(110)-oriented Cd3O2S surface in Cmc21 by r2SCAN => ionization energy 6.4 eV
NaAc3Pt8 in R3m by r2SCAN => magnetic moment 0.0 μB per atom
SrThN2 in R-3m by r2SCAN => bulk modulus 124 GPa
(110)-oriented Cu3SiO4 surface in I-42m by r²SCAN+U+rVV10 => surface energy 0.9 J/m²
Pb15ZnTe16 in R3m by HSEsol => magnetic moment 0.0 μB per atom
Mn3Ni12As in Im-3m by r2SCAN => density 8.76 g/cm³, energy above competing phases 14 meV/atom, cohesive energy 4.46 eV/atom, states at Fermi level 0.53 per eV per atom
antifluorite Mg2Si by r²SCAN+rVV10 => formation energy -0.2 eV per atom; vs observed: formation enthalpy -67 kJ/mol
(100)-oriented Ag3Al surface in Pmmn by r2SCAN => surface energy 1.0 J/m²
Ti2ON2 in P1, Al incorporated on the Ti sublattice (AlTi) by r²SCAN, against HSE06's band edges => defect's donor level, below the conduction-band bottom 1.05 eV, defect's deepest level, from the nearer band edge 1.05 eV, dopant acceptor level above the valence-band top 1.05 eV
Bi2O2(SO3) in Aem2 by HSE06 => theoretical band gap 4.0 eV
ScAg4 in I4/m, interstitial H by r2SCAN (remark: in a cell of 10 atoms) => binding energy of one added H atom -0.13 eV, volume that one added H atom takes up 2.7 Å³
NaCrF4 in P21/c by r²SCAN+U => formation energy -3.1 eV per atom